* ordered Ta0.5Nb0.5Bi [Imm2]: PBEsol density 12.85 g/cm³, average nearest-neighbour interatomic distance 2.849 Å, a-axis lattice constant 3.771 Å, length of lattice vector b 3.830 Å, c 12.37 Å, average nearest-neighbor distance at the 6-coordinate Bi site 2.855 Å
* NiAlCo [P3m1]: PBEsol density 7.033 g/cm³, average nearest-neighbour interatomic distance 2.448 Å, a-axis lattice constant 2.601 Å, c 5.827 Å, average nearest-neighbor distance at the 12-coordinate Al site 2.525 Å
* InGa2Al2P5 [R3m]: PBEsol density 3.619 g/cm³, average nearest-neighbour interatomic distance 2.373 Å, a-axis lattice constant 3.913 Å, c 48.07 Å, average nearest-neighbor distance at the 4-coordinate P site 2.400 Å
* Sr2TiSnO6 [P4/mcc]: PBEsol density 5.821 g/cm³, average nearest-neighbour interatomic distance 2.095 Å, a-axis lattice constant 5.569 Å, c 8.054 Å
* ZrNiGe2Si2 [F222]: PBE density 6.115 g/cm³, average nearest-neighbour interatomic distance 2.688 Å, a-axis lattice constant 5.053 Å, length of lattice vector b 8.200 Å, c 9.211 Å, average nearest-neighbor distance at the 10-coordinate Zr site 2.780 Å
* Cu3NbSe2S2 [Cmm2]: r2SCAN density 4.850 g/cm³, average nearest-neighbour interatomic distance 2.352 Å, a-axis lattice constant 7.761 Å, length of lattice vector b 8.009 Å, c 5.570 Å, average nearest-neighbor distance at the 4-coordinate Nb site 2.376 Å
* ordered W0.5Mo0.5O2 [P-3m1]: PBE+D3(BJ) density 8.285 g/cm³, average nearest-neighbour interatomic distance 2.039 Å, a-axis lattice constant 2.818 Å, c 20.04 Å, average nearest-neighbor distance at the 3-coordinate O site 2.039 Å
* CdZn5O6 [Cm]: PBE density 5.653 g/cm³, average nearest-neighbour interatomic distance 2.018 Å, a-axis lattice constant 12.27 Å, length of lattice vector b 3.335 Å, c 7.948 Å, conventional-cell β 104.8 °
* PdSn [Pnma]: r2SCAN density 9.579 g/cm³, average nearest-neighbour interatomic distance 2.665 Å, a-axis lattice constant 6.102 Å, length of lattice vector b 3.940 Å, c 6.493 Å, average nearest-neighbor distance at the 8-coordinate Sn site 2.876 Å [experiment: a = 6.13, b = 3.87, c = 6.32 Å (diffraction, on the paper's own axes)]
* TiMoN2 [P-6]: PBEsol density 6.954 g/cm³, average nearest-neighbour interatomic distance 2.005 Å, a-axis lattice constant 5.055 Å, c 5.562 Å, average distance from the Ti site to its first coordination shell 2.069 Å
* Ti4AlN5 [R-3m]: PBE density 5.096 g/cm³, average nearest-neighbour interatomic distance 2.085 Å, a-axis lattice constant 2.978 Å, c 36.73 Å, average nearest-neighbor distance at the 6-coordinate Ti site 2.124 Å
* LuGaN2 [R-3m]: PBEsol density 10.13 g/cm³, average nearest-neighbour interatomic distance 2.215 Å, a-axis lattice constant 3.209 Å, c 15.03 Å, average nearest-neighbor distance at the 6-coordinate Lu site 2.283 Å